Sc₂Ge₂Te₅ in P-3m1, (0001) biaxial strain, ε = +2.4% by rev-vdW-DF2 → a-axis length 4.269 Å, c-axis lattice parameter 16.77 Å, density 5.479 g/cc, mean NN distance 2.940 Å, shortest center-to-vertex distance in the Te coordination polyhedron 2.861 Å, first-shell Te bond distance (max.) 3.092 Å
zirconium titanate in I-4m2, (001) biaxial strain, ε = -1% by LDA → a-axis length 3.822 Å, c-axis lattice parameter 10.22 Å, density 4.519 g/cc, mean NN distance 1.961 Å, shortest center-to-vertex distance in the Ti coordination polyhedron 1.949 Å, first-shell Ti bond distance (max.) 1.959 Å; vs lab value: unstrained ZrTiO4 (orthorhombic, Pbcn): density = 5.06 g/cm³
19H-silicon carbide in P3m1 by GGA-PBE → a-axis length 3.093 Å, c-axis lattice parameter 48.08 Å, density 3.175 g/cc, mean NN distance 1.894 Å, shortest interatomic distance involving Si 1.893 Å; vs lab value: a = 3.08, c = 47.85 Å (19H); SiC (phase not stated): density = 3.22 g/cm³ (true density)
ZnMg₂O₃ in P-3m1 by r²SCAN → a-axis length 2.989 Å, c-axis lattice parameter 7.302 Å, density 4.762 g/cc, mean NN distance 2.101 Å, shortest center-to-vertex distance in the Zn coordination polyhedron 2.137 Å, first-shell Zn bond distance (max.) 2.137 Å
Sn₂CuAg₅ in Pmm2, uniaxially strained by -1.2% along [100] by GGA-PBE → a-axis length 4.727 Å, b-axis length 5.948 Å, c-axis lattice parameter 5.305 Å, density 9.356 g/cc, mean NN distance 2.913 Å, shortest center-to-vertex distance in the Sn coordination polyhedron 2.909 Å
NiCuF₄ in Cmmm by GGA-PBE → a-axis length 6.614 Å, b-axis length 6.809 Å, c-axis lattice parameter 3.118 Å, density 4.688 g/cc, mean NN distance 2.009 Å
beta-silver(I) telluride by GGA-PBE → a-axis length 8.016 Å, b-axis length 4.530 Å, c-axis lattice parameter 9.125 Å, density 8.105 g/cc, mean NN distance 2.880 Å, lattice angle β of the conventional cell 121.9 deg; vs lab value: a = 8.162, b = 4.467, c = 8.973 Å (monoclinic beta phase, P21/c setting, on the paper's own axes), density = 8.5 g/cm³ (hessite)
Mn₂GdSrO₆ in Cmmm by PBE+U → a-axis length 7.684 Å, b-axis length 7.912 Å, c-axis lattice parameter 7.667 Å
MgCdTe2 in I-42d, +2% uniaxial strain along [001] by GGA-PBEsol → a-axis length 6.405 Å, c-axis lattice parameter 13.21 Å, density 4.804 g/cc, mean NN distance 2.796 Å, shortest center-to-vertex distance in the Te coordination polyhedron 2.790 Å, first-shell Te bond distance (max.) 2.816 Å
VNaO₂ in R-3m, (001) biaxial strain, ε = +1.5% by GGA-PBEsol (remark: not the ground state) → a-axis length 2.997 Å, c-axis lattice parameter 16.02 Å, density 4.227 g/cc, mean NN distance 2.116 Å, shortest center-to-vertex distance in the Na coordination polyhedron 2.352 Å, first-shell Na bond distance (max.) 2.355 Å; vs lab value: unstrained VNaO2 (α-NaFeO2 type, R-3m): a = 3.01, c = 16.07 Å (approximate, recalculated lattice parameters)
Mo₂SSe₂Te in Cm, under 1 GPa pressure by PBE+D3(BJ) → a-axis length 26.02 Å, b-axis length 3.285 Å, c-axis lattice parameter 5.683 Å, density 7.138 g/cc, mean NN distance 2.516 Å, shortest center-to-vertex distance in the Mo coordination polyhedron 2.414 Å
Nb₃HfO₈ in Immm, under 3 GPa pressure by r²SCAN → a-axis length 6.033 Å, b-axis length 6.788 Å, c-axis lattice parameter 6.938 Å, density 6.841 g/cc, mean NN distance 2.013 Å, shortest center-to-vertex distance in the Hf coordination polyhedron 2.081 Å